Calculated properties

Within LDA, a sheet of BiAsSeTe2 [R3m] (3 layers) (remark: doubtful) is found to have an E_vac − E_VBM of 5.16 eV. The (100) surface plane of Hf5NbN6 [C2/m, #12] (14.2 Å film) was studied in PBEsol, where its ⟨dNN⟩ equals 2.181 Å, its separation of the film's two opposite outermost atomic planes equals 12.52 Å and its shortest interatomic distance d_min equals 2.111 Å. The (100) surface of ZrGeO4 [I-4m2] (3.8 Å film) was studied in PBEsol, where its E_vac − E_VBM equals 7.78 eV. A neutral nitrogen-site vacancy (next to 2 Ti and 4 Zr) in ordered Zr0.4Ti0.6N [C2/m, #12] (30-atom cell) was studied in r²SCAN, where its avg. 1NN radial relaxation around the defect (+ outward, − inward) equals 0.039 Å and its greatest distance moved by any host atom equals 0.061 Å. Within PBE, MnCoSn2O6 [R3, #146] (remark: not the ground state; doubtful) is found to have an average DOS within approximately ±0.4 eV of the Fermi level of 0.337 states/eV per atom and a spin polarisation near the Fermi level of -12.24 %. Within PBEsol, stishovite (SiO2) [P42/mnm, #136] is found to have a computed largest energy gap near the Fermi level of 4.941 eV and a computed electronic gap between occupied and empty levels of 4.941 eV. Experiment gives it an optical gap of 8.75 eV (single crystal, 290 K, optical absorption threshold). Within PBEsol, tin on the antimony site in ordered InP0.5Sb0.5 [R3m, #160] (1 in 7) is found to have a substitution energy of 0.64 eV. Within PBEsol, hafnium on the zirconium site (site 1 of 2) in ZrSiC2 [P3m1, #156] (1 in 8) is found to have a substitution energy of -0.21 eV.